DFT results

AgCuZnSnSe₄ in I4̄ was studied in DFT-HSE06, where its theoretical lowest direct bandgap equals 0.78 eV and its theoretical band gap including spin-orbit coupling equals 0.70 eV. In experiments on AgCuZnSnSe4 (alloy, I-4), the band gap is 1.12 eV (film).